Simulation summary

SbInSe<sub>3</sub> in P2<sub>1</sub>/m
functional: DFT-PBEsol
calculated direct band gap: 0.927 eV
observed: SbInSe3 (Pnma): band gap 0.92 eV (optical measurement)

BSi<sub>2</sub>As in I-42d, +0.5% (100) biaxial strain
functional: Hartree-Fock
calculated direct band gap: 6.069 eV

Ge<sub>2</sub>TeSe<sub>4</sub>S<sub>2</sub> in C2
functional: HLE17
calculated direct band gap: 0.846 eV

ordered Ba<sub>1.5</sub>Sr<sub>0.5</sub>AuO<sub>2</sub>Br in Cm, keeping the Ba<sub>3</sub>SrAu<sub>2</sub>O<sub>4</sub>I<sub>2</sub> lattice
functional: DD-r²SCANH+SOC
calculated direct band gap: 4.671 eV

AgAlS2 in P-4m2
functional: PBEsol+D3(BJ)
calculated direct band gap: 1.438 eV
observed: AgAlS2 (I-42d): band gap 3.13 eV (single crystal, room-temperature gap)

ordered Ge<sub>0.125</sub>Si<sub>0.875</sub> in P3m1, -1.5% (10-10) biaxial strain
functional: r²SCANh
calculated direct band gap: 1.486 eV

SrGa2P2 in P63/mmc
functional: optPBE-vdW
calculated direct band gap: 0.300 eV

iridium tin telluride IrSnTe in P2<sub>1</sub>/c, -3% (001) biaxial strain
functional: DFT-HSE06
calculated direct band gap: 1.024 eV

thallium hexafluoroarsenate (TlAsF<sub>6</sub>) in R-3, -1.5% (11-20) biaxial strain
functional: GW (G0W0 from PBEsol)
calculated direct band gap: 8.693 eV

LaLi<sub>2</sub>O<sub>6</sub>I in R-3, under 8 GPa
functional: DFT-r2SCAN
calculated direct band gap: 4.238 eV

In<sub>5</sub>NP<sub>4</sub> in R3m, under uniaxial strain of -3% in the [0001] direction
functional: HISS
calculated direct band gap: 0.524 eV
energy relative to the unstrained structure: 9.158 meV per atom
stress along the uniaxial loading direction (positive for tension): -4.257 GPa

ordered In<sub>0.5</sub>Ga<sub>0.25</sub>Al<sub>0.25</sub>Sb<sub>0.5</sub>P<sub>0.5</sub> in P1
functional: DFT-HSE06
calculated direct band gap: 1.322 eV

lithium barium titanium oxide Li<sub>2</sub>BaTiO<sub>4</sub> in I-42m
functional: r²SCAN+SOC
calculated direct band gap: 5.181 eV

AgCa<sub>2</sub>O<sub>6</sub>I in R3, under uniaxial strain of +1.5% in the [1-100] direction
functional: DD-r²SCANH
calculated direct band gap: 4.181 eV

RbBaCO3F in P-6m2
functional: DFT-PBEsol
calculated direct band gap: 4.112 eV

Lu<sub>3</sub>O<sub>4</sub>Br in P4/mmm
functional: DFT-HSE06
calculated direct band gap: 2.979 eV

AgSbSe in C2/m
functional: DFT-HSE06
remark: doubtful
calculated direct band gap: 0.536 eV

Zn<sub>5</sub>CdSSe<sub>5</sub> in Cm
functional: TASK
calculated direct band gap: 2.855 eV

silver zinc gallium sulfide AgZn<sub>2</sub>GaS<sub>4</sub> in I-42m
functional: DFT-HSE06
calculated direct band gap: 2.741 eV

ordered Cd<sub>0.4</sub>Zn<sub>0.6</sub>S<sub>0.4</sub>Se<sub>0.6</sub> in R3m, -1% (11-20) biaxial strain
functional: DFT-HSE06
calculated direct band gap: 1.765 eV
energy relative to the unstrained structure: 1.616 meV per atom
mean in-plane stress σ<sub>∥</sub> (positive = tensile): -1.080 GPa

In<sub>4</sub>NP<sub>2</sub>As in Pmm2
functional: B3LYP
calculated direct band gap: 0.611 eV

Li2LaBiTe4 in P2/m
functional: DFT-r2SCAN
calculated direct band gap: 1.748 eV

magnesium bismuth oxide MgBi<sub>2</sub>O<sub>4</sub> in C2/m
functional: DFT-r2SCAN
calculated direct band gap: 3.038 eV

TiSe2Br2 in C2/m
functional: r²SCAN+D3(BJ)
calculated direct band gap: 0.969 eV